LiPd2Sb in Fm-3m by sX-LDA → calculated band gap 0.00 eV
Rh4Cu2In2BC in I4/mmm, +2.25% shear strain between [110] and [001] by DFT-HSE06 → calculated band gap 0.00 eV
SrAu₂SnSe₄ in I222, under 4 GPa pressure by DFT-r2SCAN → longest distance from Sr to its first shell of neighbours 3.133 Å, change in volume -10.87 %
Ca₃Ag₄In₂ in C2/m by OFR2 → density of states within about 0.2 eV of the Fermi level 0.548 states/eV per atom
FeCo₃Pd in Imm2 by MACE-MPA-0 (machine-learned potential) → bulk modulus 159 GPa
MoFe₇ in P6̄m2 by DFT-PBEsol → density 9.549 g/cm³, mean distance to the nearest neighbour 2.408 Å, lattice constant a 4.979 Å, lattice constant c 3.943 Å, mean distance from the Fe site to its 12 nearest neighbours 2.462 Å
Re₂MoSe₄Te₂ in P3m1 by DFT (LDA) (remark: doubtful: it includes the strain energy of another functional's geometry) → energy of formation -0.15 eV/atom
4H-SnS₂, [112̄0] axis strained uniaxially by -1% by MACE-MPA-0+D3(BJ) (machine-learned potential) → energy relative to the unstrained cell 0.874 meV/atom, uniaxial stress, positive in tension -1.271 GPa
MgCoAu₂B in P4/mmm by DFT-HSE06 → net moment 0.40 μB/atom
ordered Zn₀.₅Cd₀.₅Se in R3m by B3PW91 → calculated band gap 2.02 eV; vs measured: Zn0.5Cd0.5Se (alloy, F-43m): band gap = 2.1 eV (experimental value quoted from Adachi's 2009 compilation)
Ti4VN4 in I4/m by DFT-r2SCAN → density of states within about 0.2 eV of the Fermi level 0.435 states/eV per atom, shear modulus (Hill average) 162.8 GPa, Young's modulus (Hill average) 401.9 GPa, elastic constant C11 482.8 GPa, elastic constant C12 166.0 GPa, elastic constant C13 112.0 GPa
MgPb₃S₄ in R3̄m by SevenNet-l3i5 (machine-learned potential) → elastic constant C44 37.56 GPa, Poisson's ratio (Hill average) 0.306, longitudinal speed of sound in a polycrystal 3.787 km/s, transverse speed of sound in a polycrystal 2.002 km/s, elastic Debye temperature 228.7 K
BaCaPd₂Si₂ in P4mm by LAK → density of states within about 0.2 eV of the Fermi level 0.633 states/eV per atom
C1b MnPtSn by DFT-PBEsol → net moment 1.18 μB/atom; vs measured: saturation moment per atom = 1.17 μB (C1b)
In₂Ga₂P₃As in Pm, ε_biax = +1.5% in the (001) plane, all other strains zero by DFT-r2SCAN → hole mass (harmonic mean over directions) 0.155 m_e, energy relative to the unstrained cell 5.112 meV/atom, mean in-plane stress, positive in tension 2.365 GPa
BaSrZr2O6 in P4/mmm by DFT-PBEsol (remark: doubtful: the cells may differ in a second way, such as a distortion that only some of them made, so their differences needn't come from the stated change) → energy relative to the Amm2 order 1.869 meV/atom
Sc₄GaC₂Sb in P6̄m2 by r2SCAN+rVV10 → energy of formation -0.81 eV/atom
Ta₂W₂Ir in I4/mmm by r2SCAN+rVV10 → density of states within about 0.2 eV of the Fermi level 0.699 states/eV per atom
Ga₄N₂PSb in R3m by r2SCAN+rVV10 → energy of formation -0.20 eV/atom
CeBr₃ in P6₃/m by DFT (LDA) → largest spin moment on one atom 0.984 μB
Ag₅Au₂ in I4/mmm, under biaxial strain of +1% in the (100) plane by DFT-HSE06 → energy relative to the unstrained cell 2.059 meV/atom, mean in-plane stress, positive in tension 1.844 GPa
Co₂Fe₅Pd₃ in P2/m by DFT-PBEsol → net moment 1.83 μB/atom
Sr₂Ir₄InGe₃ in P4̄m2 by PET-OMat-S (machine-learned potential) → lowest optical phonon at the zone centre (negative if imaginary) 51.38 cm⁻¹
SrCu₆F₈ in R3̄ by DFT-HSE06 → calculated band gap 1.90 eV
AlOCl, sheet, on the lattice of VOCl by DFT-PBEsol → electron affinity 2.80 eV
TaCu₂ in I4/mmm by DFT-r2SCAN (remark: doubtful) → lattice constant c 10.61 Å
B2 CoGa, under 10 GPa pressure by DFT (LDA) → volume 10.7 Å³/atom; vs measured: CoGa (Pm-3m) at ambient pressure: volume = 11.92 Å³/atom (diffraction)
InGa₂Al₃As₆ in R3 by DFT-PBEsol → elastic constant C33 141.1 GPa, elastic constant C44 29.82 GPa, Poisson's ratio (Hill average) 0.271, Vickers hardness (empirical estimate) 5.559 GPa, longitudinal speed of sound in a polycrystal 5.050 km/s, transverse speed of sound in a polycrystal 2.830 km/s
Lu₂CN₂O₂ in P3̄m1 by DFT-PBEsol → energy of formation -2.22 eV/atom
GaAl₇P₂As₆ in Pm by DFT-r2SCAN → calculated band gap 1.76 eV
C₁₀H₆F₆N₂O₂ in P1̄, under 4 GPa pressure by revM11 → calculated smallest direct gap 9.239 eV
Ti2MnIr2PdIn2 in P-4m2 by DFT-r2SCAN → density of states within about 0.2 eV of the Fermi level 0.323 states/eV per atom